DFT results

InGaP2 (P3m1) was studied in HSE06@PBE, where its calculated electronic band gap equals 1.4 eV. Experimentally, Ga0.5In0.5P (alloy, F-43m) has a band gap of 1.85 eV (direct). Within GW (G0W0@PBE), tetragonal AlIn2As3 (I-4m2) is found to have a calculated electronic band gap of 1.0 eV. ferroelectric NbLiO3 was studied in HSE06@PBE, where its calculated electronic band gap equals 5.4 eV. Experimentally, it has a band gap of 3.76 eV (powder, diffuse reflectance). Within PBEsol, galena (PbS) is found to have a calculated electronic band gap of 0.2 eV. Experiment gives it a band gap of 0.42 eV (NaCl type). Within PBE, WC-type NbN (P-6m2) (+2% equibiaxial strain in (11-20)) is found to have a calculated electronic band gap of 0.0 eV. In experiments on unstrained NbN (Fm-3m), the band gap is 0 eV (a metal, no gap). Within LDA, ε-Ti2N (P42/mnm) (+2.4% equibiaxial strain in (001)) is found to have a calculated electronic band gap of 0.0 eV. Within LDA, AlB2-type TaB2 (P6/mmm) (-1% equibiaxial strain in (11-20)) is found to have a calculated electronic band gap of 0.0 eV. Measurements on unstrained TaB2 (P6/mmm) find a band gap of 0 eV (metallic, no gap). rhombohedral Y2C (R-3m) (+3% strain along the [0001] axis, no transverse cell relaxation) was studied in PBEsol, where its calculated electronic band gap equals 0.0 eV. In experiments on unstrained Y2C (R-3m), the band gap is 0 eV (metallic, no gap). Within r²SCAN+rVV10, wurtzite ZnS (P63mc) is found to have a calculated electronic band gap of 2.8 eV. Measurements on ZnS (P63mc) find a band gap of 3.91 eV (2H, 2 K, gap at Gamma). Within revPBE, LaIn3 (Pm-3m) (+3% uniaxial strain along [110]) is found to have a calculated electronic band gap of 0.0 eV. Experiment gives unstrained LaIn3 (Pm-3m) a band gap of 0 eV (a metal, no gap). Within WC, InGa2PBi2 (I-4m2) is found to have a calculated electronic band gap of 0.0 eV. Within MS2, c-BAs (-0.8% equibiaxial strain in (111)) is found to have a calculated electronic band gap of 1.5 eV. Experiment gives unstrained BAs (zincblende, F-43m) a band gap of 1.82 eV. Within HSE06@PBE, K3P (Fm-3m) is found to have a calculated electronic band gap of 1.7 eV. Within HSE06@PBE, zinc-blende SnC (F-43m) is found to have a calculated electronic band gap of 1.5 eV. kotulskite (PdTe) (-3.6% [0001] uniaxial strain) was studied in PBEsol+SOC, where its calculated electronic band gap equals 0.0 eV. In experiments on unstrained PdTe (P63/mmc), the band gap is 0 eV (a metal, no gap). Within PBEsol, orthorhombic CdAu (Pmma) (constrained to the MgCd lattice) is found to have a calculated electronic band gap of 0.0 eV.